Calculated properties

Compound & Space group & Case & experimental value & Method & Remark & Result \\
\hline
Cl$_5$K$_2$Ni & No. 107 & - & - & HSE06 & - & calculated band gap 1.68 eV \\
ZrRuSi & P-62m & - & - & LDA & doubtful: it includes the strain energy of another functional's geometry & formation energy -0.96 eV per atom \\
ordered Sr$_{1.5}$Ca$_{2.5}$NiS$_6$ & No. 155 & -2.4% biaxial strain in the (11-20) plane, other dimensions held & - & PBEsol & doubtful: the gap is so narrow that the bands may be inverted & hole mass (harmonic mean over directions) 0.644 m_e \\
Ba3EuTi4O10 & I4/mmm & - & - & PBEsol & - & formation energy -2.98 eV per atom \\
C$_{10}$H$_{24}$N$_2$NiO$_6$ & No. 5 & at 4 GPa & - & PBEsol+DMFT & - & largest lasting moment of a d shell in the paramagnet 1.848 μB; largest instantaneous moment of a d shell 1.890 μB \\
FOSc & No. 59 & - & - & HSE06+D3(BJ) & - & calculated band gap 6.49 eV \\
hcp Lu & - & +0.75% uniaxial strain along [11-20] & unstrained Lu (P63/mmc): volume 29.50 Å³/atom (diffraction) & SevenNet-l3i5 (machine-learned potential) & - & volume 29.6 Å³ per atom \\
ScZr$_5$ & No. 8 & at 1 GPa & - & r2SCAN & - & lattice constant a 11.66 Å; lattice constant b 3.236 Å; lattice constant c 7.610 Å; density 5.953 g/cm³; mean distance to the nearest neighbour 3.152 Å; shortest distance from Sc to its first shell of neighbours 3.152 Å \\